Simulation summary

When Ga3Al5P8 (P3m1) is calculated with DFT-PBEsol (remark: without LO-TO splitting), the highest Γ-point phonon frequency is 471 cm^-1.
When RbBrF2 (P63/mmc, no. 194) (+2% biaxial strain in the (0001) plane, other dimensions held) is calculated with DFT-r2SCAN (remark: without LO-TO splitting), the highest Γ-point phonon frequency is 497 cm^-1.
When Sr2Ru2NiIrAs4 (C222, no. 21) (-3.6% biaxial strain in the (010) plane) is calculated with PET-OMat-S (machine-learned potential) (remark: without LO-TO splitting), the highest Γ-point phonon frequency is 288 cm^-1.
We ran DFT-r2SCAN on 10H-zinc sulfide (P63mc, no. 186) (remark: without LO-TO splitting) and found that its highest Γ-point phonon frequency is 342 cm^-1. In the lab, ZnS (F-43m) shows a highest zone-centre phonon of 277 cm⁻¹ (Raman scattering at room temperature).
We ran DFT-r2SCAN on SnPbAuCl7 (P1, no. 1) (remark: without LO-TO splitting) and found that its highest Γ-point phonon frequency is 343 cm^-1.
When GaAl2B2N5 (R3m, no. 160) (-1.5% biaxial strain in the (0001) plane) is calculated with DFT-r2SCAN (remark: without LO-TO splitting), the highest Γ-point phonon frequency is 1208 cm^-1.
We ran DFT-PBEsol on CaAl2Si2-type BaMg2As2 (P-3m1) (remark: without LO-TO splitting) and found that its highest Γ-point phonon frequency is 266 cm^-1.
We ran PET-OMat-S (machine-learned potential) on MgAg2SnS4 (P-42m, no. 111) (remark: without LO-TO splitting) and found that its highest Γ-point phonon frequency is 324 cm^-1.
When lithium platinate (Li2PtO3) (C2/m, no. 12) (+2.25% uniaxial strain along [100]) is calculated with DFT-PBEsol (remark: without LO-TO splitting), the highest Γ-point phonon frequency is 593 cm^-1.
When orthorhombic WSnO4 (+1.5% biaxial strain in the (001) plane) is calculated with PET-OMat-S (machine-learned potential) (remark: without LO-TO splitting), the highest Γ-point phonon frequency is 891 cm^-1. As measured, unstrained WSnO4 (Pnna) has a highest zone-centre phonon of 778 cm⁻¹ (powder, micro-Raman spectroscopy).
When KGeBi (R3m) is calculated with PET-OMat-S (machine-learned potential) (remark: without LO-TO splitting), the highest Γ-point phonon frequency is 185 cm^-1.
When lithium oxide (Li2O) (Pnma, no. 62) is calculated with DFT-PBEsol (remark: without LO-TO splitting), the highest Γ-point phonon frequency is 668 cm^-1. When Li2O (antifluorite, Fm-3m) is measured, the highest zone-centre phonon is 520 cm⁻¹ (powder, Raman spectroscopy).
When WVZrSnS8 (P-1, no. 2) is calculated with DFT-HSE06 (remark: without LO-TO splitting), the highest Γ-point phonon frequency is 375 cm^-1.
When CsLiZnSe2 (I-4m2, no. 119) is calculated with PET-OMat-S (machine-learned potential) (remark: without LO-TO splitting), the highest Γ-point phonon frequency is 345 cm^-1.
When Ti4In3 (P6/mmm, no. 191) is calculated with DFT-PBEsol (remark: without LO-TO splitting), the highest Γ-point phonon frequency is 276 cm^-1.
We ran SevenNet-0 (machine-learned potential) on Mg2Hg4S3Se3 (P2/m, no. 10) (remark: without LO-TO splitting) and found that its highest Γ-point phonon frequency is 254 cm^-1.
We ran DFT-r2SCAN on CsAgO2 (Pmmm) (remark: without LO-TO splitting) and found that its highest Γ-point phonon frequency is 548 cm^-1.
When D1a WNi4 (-1.2% uniaxial strain along [110]) is calculated with PET-OMAD-S (machine-learned potential) (remark: without LO-TO splitting), the highest Γ-point phonon frequency is 263 cm^-1.
We ran DFT-PBEsol on InGaY2N4 (R3m, no. 160) (remark: without LO-TO splitting) and found that its highest Γ-point phonon frequency is 644 cm^-1.
When SnGeSi4 (P3m1, no. 156) (+1.6% uniaxial strain along [0001], other dimensions held) is calculated with DFT-PBEsol (remark: without LO-TO splitting), the highest Γ-point phonon frequency is 467 cm^-1.
When CsKS (P42/mmc, no. 131) (on the lattice of CsRbS) is calculated with DFT-HSE06 (remark: without LO-TO splitting), the highest Γ-point phonon frequency is 167 cm^-1.
We ran PET-OMat-S (machine-learned potential) on VTaP2 (P-3m1, no. 164) (on the lattice of VWP2) (remark: without LO-TO splitting) and found that its highest Γ-point phonon frequency is 490 cm^-1.
When LiCu6In (P-6m2, no. 187) is calculated with DFT-HSE06 (remark: without LO-TO splitting), the highest Γ-point phonon frequency is 343 cm^-1.
We ran DFT-PBEsol on BaAg2NbS4 (I222, no. 23) (remark: without LO-TO splitting) and found that its highest Γ-point phonon frequency is 381 cm^-1.
We ran DFT-HSE06 on PdCd (Pm-3m, no. 221) (remark: without LO-TO splitting) and found that its highest Γ-point phonon frequency is 159 cm^-1.
We ran PET-MAD-S 1.6+D3(BJ) (machine-learned potential) on Fr3ScF6 (I4/m, no. 87) (remark: without LO-TO splitting) and found that its highest Γ-point phonon frequency is 460 cm^-1.
When HfTiSe2Te2 (P-3m1, no. 164) (+0.5% uniaxial strain along [11-20]) is calculated with r²SCAN+D3(BJ) (remark: without LO-TO splitting), the highest Γ-point phonon frequency is 273 cm^-1.
When Rb2HgSe (Fm-3m) is calculated with SevenNet-0 (machine-learned potential) (remark: without LO-TO splitting), the highest Γ-point phonon frequency is 76 cm^-1.
We ran DFT-PBEsol on Li7O2Cl3 (I4/mmm) (at 6 GPa) (remark: without LO-TO splitting) and found that its highest Γ-point phonon frequency is 700 cm^-1.
We ran PET-OMAD-S (machine-learned potential) on RuB (P-6m2) (remark: without LO-TO splitting) and found that its highest Γ-point phonon frequency is 573 cm^-1.
We ran DFT-HSE06 on Sr3Ga2O6 (I4/mmm, no. 139) (remark: without LO-TO splitting) and found that its highest Γ-point phonon frequency is 660 cm^-1.
We ran PET-OMAD-S (machine-learned potential) on CrB-type niobium monoboride (Cmcm, no. 63) (+1.5% shear strain between [001] and [010]) (remark: without LO-TO splitting) and found that its highest Γ-point phonon frequency is 593 cm^-1.